Formula	Space group	System	expt.	Theory	Remark	Result
rock-salt LaS	Fm-3m	-	-	DFT (PBE)	-	electronic density of states near the Fermi level (within about 0.2 eV) 0.472 states/eV per atom; mean Fermi velocity ⟨vF⟩ 8.497 10⁵ m/s
trigonal Ga2Al2N3As	P3m1	uniaxially strained by +2% along [11-20]	-	PBE+D4	-	electronic density of states near the Fermi level (within about 0.2 eV) 0.150 states/eV per atom; strain energy 2.359 meV atom⁻¹; uniaxial normal stress (compression negative) 3.341 GPa
rhombohedral ruthenium nickel silicide (RuNiSi4)	R-3m	under 2.5 GPa	-	MACE-MPA-0 (machine-learned potential)	-	atomic volume 14 Å³/atom
trigonal Ag-Cu-Al compound AgCuAl2	P-3m1	-	-	DFT (r2SCAN)	-	electronic density of states near the Fermi level (within about 0.2 eV) 0.365 states/eV per atom; mean Fermi velocity ⟨vF⟩ 10.42 10⁵ m/s
rhombohedral In2Ga3NAs4	R3m	-	-	PET-OMAD-S (machine-learned potential)	-	ΔHf -0.1 eV atom⁻¹
Ga5In3N8	P3m1	-	-	DFT (r2SCAN)	-	ΔHf -0.4 eV atom⁻¹
monoclinic Pb8SeTe7	C2/m	uniaxially strained by +1.6% along [010]	-	DFT (PBE)	-	hole eff. mass (directional harmonic avg.) 0.132 m₀; strain energy 1.237 meV atom⁻¹; uniaxial normal stress (compression negative) 0.723 GPa
orthorhombic Mo-Pd compound Mo2Pd3	Cmcm	-	-	EAM (force field)	-	Voigt–Reuss–Hill shear modulus 28.25 GPa; Young's modulus E in the Hill approximation 79.65 GPa; Γ-point frequency of the computational cell's topmost phonon branch 191.2 cm-1; VRH Poisson's ratio 0.410; polycrystalline longitudinal elastic wave velocity vl 4.189 km s⁻¹; shear sound speed (polycrystalline) 1.637 km s⁻¹
trigonal cadmium zinc oxide (CdZn2O3)	P3m1	-1% (0001) biaxial strain	-	DFT (PBE)	-	lattice constant a 3.339 Å; lattice constant c 16.85 Å; density 5.943 g/cm^3; average nearest-neighbor distance 2.017 Å; shortest bond length from Cd to its first coordination sphere 2.166 Å; maximum distance from Cd to its first-shell neighbors 2.220 Å
orthorhombic niobium tungsten sulfide (NbW3S8)	Pmm2	-0.5% (010) biaxial strain	-	vdW-DF-C09	doubtful	electronic density of states near the Fermi level (within about 0.4 eV) 0.231 states/eV per atom
Re2VS4Se2	-	2D sheet	-	DFT (PBEsol)	-	ΔHf -0.6 eV atom⁻¹
hexagonal barium monosulfide (BaS)	P63/mmc	[1-100] axis strained by +2.4%, remaining dimensions unchanged	-	DFT (PBE)	-	strain energy 4.052 meV atom⁻¹; uniaxial normal stress (compression negative) 1.616 GPa
rhombohedral W-Nb compound WNb3	R-3m	-	-	DFT (PBE)	-	electronic density of states near the Fermi level (within about 0.2 eV) 1.137 states/eV per atom; mean Fermi velocity ⟨vF⟩ 5.519 10⁵ m/s
GaAlAsSb	R3m	-	-	MS2	doubtful: it includes the strain energy of another functional's geometry	ΔHf -0.3 eV atom⁻¹
orthorhombic iron aluminum boride (Fe2AlB2)	Cmmm	+0.5% (100) biaxial strain	unstrained Fe2AlB2 (Cmmm): band gap = 0 eV (metallic, no gap)	DFT (PBE)	-	theoretical Eg 0.0 eV
orthorhombic Ti-Ga-Al compound Ti2GaAl	Cmmm	-	-	DFT (PBEsol)	doubtful: it includes the strain energy of another functional's geometry	ΔHf -0.5 eV atom⁻¹
trigonal sodium lithium niobium oxide (NaLiNb2O4)	P-3m1	-	-	DFT (PBE)	without LO-TO splitting	highest Γ-point phonon frequency 676 cm-1
trigonal Ga2InB3N6	P3m1	-	-	PET-OMat-S (machine-learned potential)	-	Voigt–Reuss–Hill shear modulus 59.09 GPa; Young's modulus E in the Hill approximation 162.2 GPa; second-order elastic constant C11 254.1 GPa; second-order elastic constant C12 220.5 GPa; second-order elastic constant C13 96.80 GPa; second-order elastic constant C33 604.4 GPa
rhombohedral CdZn3S2Se2	R3m	+2.4% (11-20) biaxial strain	-	hybrid DFT (HSE06)	-	theoretical Eg 2.1 eV
cubic Co4AlSiO8	F-43m	uniaxially strained by -1.2% along [111]	-	DFT (PBE)	-	theoretical Eg 0.0 eV
AgSbSe2	R-3m	-	AgSbSe2 (Fm-3m): formation enthalpy = -91 kJ/mol (298 K, EMF)	PET-MAD-S 1.6 (machine-learned potential)	-	ΔHf -0.2 eV atom⁻¹
In2SeS	-	2D sheet, uniaxially strained in-plane by +4%, normal to a shortest lattice vector, remaining dimensions unchanged	-	DFT (LDA)	doubtful	hole eff. mass (directional harmonic avg.) 2.754 m₀
Li6O2ClBr	P4/mmm	-	-	DFT (r2SCAN)	-	min. optical phonon freq. at Γ (imag. as negative) 113.8 cm-1
scrutinyite (plumbic oxide)	-	-1% (100) biaxial strain	unstrained PbO2 (Pbcn): volume = 13.49 Å³/atom (diffraction)	PET-OMAD-S+D3(BJ) (machine-learned potential)	-	atomic volume 13 Å³/atom
trigonal lanthanum yttriate (LaYO3)	P3m1	-	-	MACE-MPA-0+D3(BJ) (machine-learned potential)	-	atomic volume 15 Å³/atom
rhombohedral cadmium manganese sulfide (Cd4MnS5)	R3m	-3% (0001) biaxial strain	-	WC	-	maximum spin magnetic moment on a single atom 4.570 μB; strain energy 13.16 meV atom⁻¹; average in-plane stress (tensile positive) -2.904 GPa
DyY	P-6m2	-	-	PET-OMat-S (machine-learned potential)	-	Voigt–Reuss–Hill shear modulus 20.13 GPa; Young's modulus E in the Hill approximation 50.84 GPa; second-order elastic constant C11 60.40 GPa; second-order elastic constant C12 18.43 GPa; second-order elastic constant C13 24.80 GPa; second-order elastic constant C33 66.26 GPa
tetragonal calcium cadmium hydride (Ca2CdH6)	I4/mmm	keeping the Ca2HgH6 lattice	-	AM05	-	theoretical Eg 0.0 eV
cubic zirconium niobium fluoride (ZrNbF6)	Fm-3m	-	-	SevenNet-0 (machine-learned potential)	-	second-order elastic constant C11 235.5 GPa; second-order elastic constant C12 31.46 GPa; second-order elastic constant C44 -23.67 GPa
A15 Mo3Ge	Pm-3n	on the lattice of Mo3Si	-	SCAN	-	electronic density of states near the Fermi level (within about 0.2 eV) 0.474 states/eV per atom
tetragonal hafnium niobium selenide (HfNb3Se8)	P-4m2	under 1 GPa	-	DFT (LDA)	-	atomic volume 21 Å³/atom
orthorhombic Fe-Pt-Pd-Ni compound Fe3PtPdNi	Amm2	uniaxially strained by -1.6% along [100]	-	DFT (PBE)	-	atomic volume 13 Å³/atom